1. MgZnSi₂N₄ (space group P2₁): GLLB-SC theoretical bandgap 5.5 eV
2. InAl2GaSe6 (space group Cm): PBE E_f -0.6 eV atom⁻¹
3. Gd₁₀NiSb₅ (space group I422): PBE+U E_f -0.8 eV atom⁻¹
4. 4H-ZnS, initialized in the P63mc phase: PW91 (remark: doubtful: it includes the strain energy of another functional's geometry) E_f -0.8 eV atom⁻¹ [lab value: ZnS (phase not stated): formation enthalpy = -1.041 eV/atom (298 K)]
5. hexagonal delafossite CuScO₂, in the CuInO₂ lattice: GW (G₀W₀@PBE) theoretical bandgap 3.5 eV [lab value: unstrained CuScO2 (phase not stated): optical gap = 3.3 eV]
6. EuZn₅Ga (space group P6₃/mmc): PBE+U net magnetic moment μ 1.0 μ_B/atom
7. Sn₂WMoS₈ (space group Pmm2), under biaxial strain of -3% in the (100) plane: rVV10 theoretical bandgap 0.0 eV
8. In₆PAs₄Sb (space group Pm), under biaxial strain of -1% in the (001) plane: r2SCAN distance from As to its farthest first-shell neighbor 2.671 Å, (001) out-of-plane strain 0.589 %
9. ordered Mg₀.₅Cd₀.₅Cl₂, isolated sheet, uniaxial ΔL/L_0 = -2% along the in-plane direction orthogonal to a shortest lattice vector: PBEsol elastic strain energy 1.713 meV atom⁻¹, σ_2D (uniaxial, tensile positive) -0.666 N/m
10. Zn₃In (space group I4/mmm): r2SCAN mean atomic volume 17 Å³/atom
11. Hf (space group Im3̄m): PBE mean atomic volume 22 Å³/atom [lab value: Hf (P63/mmc): volume = 22.35 Å³/atom (diffraction)]
12. GeSiN₂O (space group Cc), +2% axial strain along [010] at fixed cross-section: PBEsol elastic strain energy 2.637 meV atom⁻¹, uniaxial stress (tension positive) 3.693 GPa
13. NiBrCl (space group Cc): rev-vdW-DF2 mean distance between the nickel site and the 4 closest atoms 2.249 Å
14. ScNiP (space group F-43m): MACE-MPA-0 (machine-learned potential) mean atomic volume 15 Å³/atom
15. cubic Cs₃AlF₆, +2% axial strain along [111] at fixed cross-section: HSE06 theoretical direct band gap 8.589 eV
16. delafossite CuAlO2 (space group R-3m): r2SCAN E_f -2.3 eV atom⁻¹
17. L12 Ni₃Ge (space group Pm3̄m), at 6 gigapascals: PET-OMAD-S (machine-learned potential) lowest q = 0 optical phonon frequency ν_opt (minus sign if imaginary) 182.6 cm-1
18. Cd₃SSe₂ (space group Imm2): PBE theoretical bandgap 0.6 eV
19. HfZrW₂Mo₂ (space group Imm2): r2SCAN density of states within about 0.2 eV of the Fermi energy 0.447 states/eV per atom
20. CdSeO₃ (space group Pnma), under +1.12% shear between [010] and [100]: PBEsol avg. NN distance r_NN 1.843 Å, minimum first-shell coordination distance d_min of Se 1.728 Å, distance from Se to its farthest first-shell neighbor 1.742 Å
21. WIrO₄ (space group Cmmm): optB88-vdW mean atomic volume 11 Å³/atom
22. Ti2SSe3, sheet, on the lattice of Sn2SSe3: r²SCAN+rVV10 (remark: doubtful) CBM effective mass 1.26 m_0
23. MgSnGe₂Sb₄ (space group Cm), under uniaxial strain of -1.5% in the [010] direction: r2SCAN density of states within about 0.2 eV of the Fermi energy 0.335 states/eV per atom, uniaxial stress (tension positive) -1.576 GPa
24. InGaAlP₃ (space group P3m1): revPBE m_h* (harmonic average over directions) 0.269 m_0